[r²SCAN] YB6 [Pm-3m, no. 221], neutral boron monovacancy (VB), 28 atoms per supercell: density of states within about 0.4 eV of the Fermi level = 0.136 states/eV per atom
[PBE+D3(BJ)] molybdenite (MoS2) [P6_3/mmc, no. 194], molybdenum-site tantalum (TaMo), 1/8 substitution: substitution energy = -0.48 eV
[HSE06@PBE] Bi3SbS6, atomically thin sheet (remark: doubtful): ionization energy = 6.49 eV
[SevenNet-l3i5 (machine-learned potential)] Na4SSe [P4/mmm, no. 123]: volume = 25.2 Å³/atom
[GGA-PBE] In3SbS4 [I-43m]: hole mass (harmonic mean over directions) = 0.509 m_e
[GGA-PBEsol] WMo3N4 [P-6m2, no. 187]: lowest optical phonon at the zone centre (negative if imaginary) = 112.9 cm⁻¹
[GGA-PBEsol] HfSeTe, I substituting for Te in a sheet, 8.33% I: height between the outermost atoms = 3.393 Å, mean distance from the doped site to its 3 nearest neighbours = 2.958 Å, change in area per atom = -0.335 %
[r²SCAN] rock-salt HfN [Fm-3m]: density of states within about 0.2 eV of the Fermi level = 0.302 states/eV per atom, mean Fermi velocity = 10.99 10⁵ m/s
[optB88-vdW] TaGe2 [P6222], (0001) surface, 13.6 Å film: work function = 4.54 eV
[GGA-PBE] Hf3Se5S, atomically thin sheet (remark: doubtful: the cell and its end members may not have kept one structure): energy of mixing from HfS2 and HfSe2 as such sheets = -0.101 meV/atom
[r2SCAN+D3(BJ)] WMoS2Se2 [Pm, no. 6], atomically thin sheet, 2 monolayers: mean distance to the nearest neighbour = 2.445 Å, height between the outermost atoms = 9.612 Å, mean spacing of the layers = 6.389 Å
[HSE06@PBE] CsRbAs2O4 [Pmc2_1, no. 26]: calculated band gap = 5.11 eV
[LDA] BN [P-6m2, no. 187], atomically thin sheet, 2 monolayers: calculated smallest direct gap = 4.413 eV; vs lab value: BN (hexagonal (h-BN), P63/mmc): smallest direct gap = 6.45 eV (film, doped, 300 K, photocurrent excitation spectroscopy)
[GGA-PBEsol] Sc2In2AlN5 [Imm2, no. 44], (010) surface plane, t_film = 4.5 Å: mean distance to the nearest neighbour = 2.160 Å, distance between the film's outermost nuclei = 2.615 Å, shortest distance between two atoms = 2.010 Å
[GGA-PBEsol] TiNbGe2Si2 [C2, no. 5]: shortest distance between two atoms = 2.556 Å
[PBEsol+U] Ti2O, (10-10) film, about 10 Å thick, with Co for the outermost Ti: net magnetic moment = 0.21 μB/atom
[LDA] Ge3Si [P6_3mc, no. 186] (remark: doubtful: the gap is so narrow that the bands may be crossed or inverted): calculated smallest direct gap = 0.128 eV
[GGA-PBEsol] Sn3PtS3Se3Te2 [Pm]: formation energy = -0.31 eV/atom
[GGA-PBEsol] cotunnite-type CaH2 [Pnma]: formation energy = -0.62 eV/atom; vs lab value: formation enthalpy = -181 kJ/mol
[MACE-MPA-0 (machine-learned potential)] cubic LaH2, (110) surface plane, t_film = 7.9 Å: surface energy = 0.84 J/m2
[r2SCAN+D3(BJ)] MgHgSe2 [R3m, no. 160], (11-20) surface plane, t_film = 10.7 Å (remark: doubtful: it includes the strain energy of another functional's geometry): surface energy = 0.47 J/m2
[HSE06@PBE] GaP, slab model of the (110) surface, ~12 Å thick: calculated smallest direct gap = 2.492 eV
[LDA] 2H-SnS2 [P-3m1], sheet, 1 layer: cleavage energy = 0.17 J/m2
[PET-OMat-S (machine-learned potential)] ThCr2Si2-type BaZn2P2, neutral phosphorus monovacancy (VP), 25-atom supercell, referenced to the pure elements: formation energy = 1.91 eV
[GGA-PBEsol] Ca3CdO4 [P4/mmm, no. 123], (110) surface plane, t_film = 7.1 Å: surface energy = 0.71 J/m2
[r²SCAN] Si4C3Ge [Cm, no. 8], (010) surface plane, t_film = 8.1 Å (remark: doubtful: it includes the strain energy of another functional's geometry): surface energy = 1.07 J/m2
[r²SCAN] ScInAlBP4 [Cm, no. 8]: elastic Debye temperature = 432.2 K
[RPBE] AgRu [P-6m2, no. 187]: calculated band gap = 0.00 eV
[HSE] BiSbSeTe2 [R3m, no. 160], atomically thin sheet, 3 monolayers: calculated band gap = 0.51 eV
[GGA-PBEsol] CaHF [F-43m, no. 216], (110) surface plane, t_film = 11.6 Å: calculated smallest direct gap = 4.303 eV
[HSE06@PBE] Ga2AlSbAs2 [I-4m2, no. 119], (100) surface plane, t_film = 8.2 Å: ionization energy = 5.09 eV
[optB88-vdW] SrLa [P-6m2, no. 187], (11-20) surface plane, t_film = 11.6 Å: work function = 1.43 eV